Calculated properties

| compound | space group | case | method | remark | result | experiment |
|---|---|---|---|---|---|---|
| Ga1 Li2 Pd1 | F-43m | - | PBEsol | without LO-TO splitting | top optical phonon 425 cm-1 | - |
| Ga1 In1 N2 | R-3m | - | PBEsol | without LO-TO splitting | top optical phonon 562 cm-1 | - |
| Al2AsSb | P-4m2 | - | PBE+D3(BJ) | - | lowest optical phonon at the zone centre (negative if imaginary) 73.46 cm⁻¹ | - |
| Hf1 N3 V2 | P-3m1 | - | r²SCAN | - | energy of formation -1.33 eV/atom | - |
| Hf1 N1 Ta1 | P4/nmm | - | PET-OMAD-S (machine-learned potential) | - | elastic constant C44 54.92 GPa; Poisson's ratio (Hill average) 0.325; longitudinal speed of sound in a polycrystal 4.342 km/s; transverse speed of sound in a polycrystal 2.210 km/s; elastic Debye temperature 304.9 K | - |
| antifluorite Be2C | - | (001)-plane biaxial strain: +1.6% | PET-OMAD-S (machine-learned potential) | - | volume 6.9 Å³/atom | unstrained Be2C (Fm-3m): volume = 6.77 Å³/atom (diffraction) |
| MoP | P-6m2 | -1.5% uniaxial strain along [11-20], other dimensions held | PBEsol | without LO-TO splitting | top optical phonon 423 cm-1 | unstrained MoP (P-6m2): highest zone-centre phonon = 409 cm⁻¹ (single crystal, Raman at room temperature) |
| PtAl5 | P4/mmm | - | r²SCAN | - | density 5.910 g/cm³; mean distance to the nearest neighbour 2.747 Å; lattice constant a 2.833 Å; lattice constant c 11.55 Å; mean distance from the Pt site to its 12 nearest neighbours 2.720 Å | - |